Computed values

CsPbI2Br (space group Pmmm), initial space group P21/m
functional: revPBE+D3
mean atomic volume: 47.5 Å³/atom
experiment: CsPbI2Br (P21/m): volume = 48.16 Å³/atom (295 K, diffraction)

ordered Ge0.625Sn0.375 (space group P3m1), uniaxially strained by -2.4% along [0001]
functional: PET-OMat-S (machine-learned potential)
mean atomic volume: 28.1 Å³/atom

Ge6SSe2Te3 (space group C2/m)
functional: PBEsol
mean atomic volume: 23.0 Å³/atom

MgSiAs2O8 (space group Amm2)
functional: PBEsol
mean atomic volume: 11.3 Å³/atom

defect chalcopyrite ZnAl2Se4
functional: PBE
mean atomic volume: 24.9 Å³/atom
experiment: volume = 23.58 Å³/atom (diffraction)

WSiO4 (space group I41md)
functional: MACE-MPA-0 (machine-learned potential)
mean atomic volume: 10.2 Å³/atom

rock-salt YS (space group Fm-3m)
functional: optB88-vdW
mean atomic volume: 20.9 Å³/atom
experiment: volume = 20.65 Å³/atom (diffraction)

orthorhombic La2TiO5
functional: PBEsol
mean atomic volume: 15.2 Å³/atom
experiment: volume = 15.47 Å³/atom (diffraction)

ordered Ge1.5Si0.5C (space group P3m1), P = 2 GPa
functional: GFN1-xTB (tight binding)
mean atomic volume: 15.8 Å³/atom

Sr2ZrTiO6 (space group P4/mmm)
functional: PET-MAD-S 1.6 (machine-learned potential)
mean atomic volume: 13.1 Å³/atom

CeB3C3 (space group R3m), +1.5% (0001) biaxial strain
functional: PBEsol
mean atomic volume: 9.5 Å³/atom

PtSO (space group R3m)
functional: rev-vdW-DF2
mean atomic volume: 17.1 Å³/atom

ordered Ge0.5Si0.5O2 (space group P21), P = 12 GPa
functional: MACE-MPA-0 (machine-learned potential)
mean atomic volume: 11.5 Å³/atom

Ga6P5As (space group P3m1)
functional: PBEsol
mean atomic volume: 20.5 Å³/atom

ordered GaSe0.5S0.5 (space group P3m1)
functional: MACE-MPA-0+D3(BJ) (machine-learned potential)
mean atomic volume: 23.6 Å³/atom

Mn3CuO4 (space group R-3m)
functional: MACE-MPA-0 (machine-learned potential)
mean atomic volume: 11.1 Å³/atom

Janus SnSSe (space group P3m1)
functional: PBE+D3(BJ)
mean atomic volume: 23.9 Å³/atom

fluorite-type CoSi2 (space group Fm-3m)
functional: CHGNet 0.3.0 (machine-learned potential)
mean atomic volume: 12.9 Å³/atom
experiment: volume = 12.87 Å³/atom (diffraction)

Cr3Mn3Pt2 (space group P-6m2)
functional: PBEsol
mean atomic volume: 11.9 Å³/atom

Bi2NClI2 (space group P-4m2)
functional: SevenNet-l3i5 (machine-learned potential)
mean atomic volume: 28.9 Å³/atom

Ta3NbO10 (space group Cm)
functional: PET-OMat-S (machine-learned potential)
mean atomic volume: 14.2 Å³/atom

In (space group C2/m)
functional: PBEsol
mean atomic volume: 25.6 Å³/atom
experiment: In (I4/mmm): volume = 25.49 Å³/atom (diffraction)

MgHgZnTe3 (space group Imm2), uniaxially strained by -2% along [010]
functional: PBEsol
mean atomic volume: 31.5 Å³/atom

ordered In0.25Al0.75As (space group P2/m), P = 2.5 GPa
functional: PBEsol
mean atomic volume: 18.8 Å³/atom

AgV2TiF11 (space group C2/m)
functional: PBE+U
mean atomic volume: 13.9 Å³/atom

Cr2GaC MAX phase, uniaxially strained by -3% along [1-100]
functional: MACE-MPA-0 (machine-learned potential)
mean atomic volume: 11.1 Å³/atom

SbAl3PAs3 (space group Pm)
functional: PBEsol
mean atomic volume: 23.3 Å³/atom

Cr2CoAl (space group F-43m)
functional: MACE-MPA-0 (machine-learned potential)
mean atomic volume: 11.9 Å³/atom

Fe2Pt3Ni3 (space group P4mm)
functional: PBEsol
mean atomic volume: 12.6 Å³/atom

In2GaPSb2 (space group I-4m2)
functional: PBEsol
mean atomic volume: 29.4 Å³/atom

cubic ZnSe, uniaxially strained by +2% along [111]
functional: PBE
mean atomic volume: 24.6 Å³/atom
experiment: unstrained ZnSe (F-43m): volume = 22.55 Å³/atom (diffraction)

ordered Sc0.8In0.2N (space group I4/mmm)
functional: PBE
mean atomic volume: 11.9 Å³/atom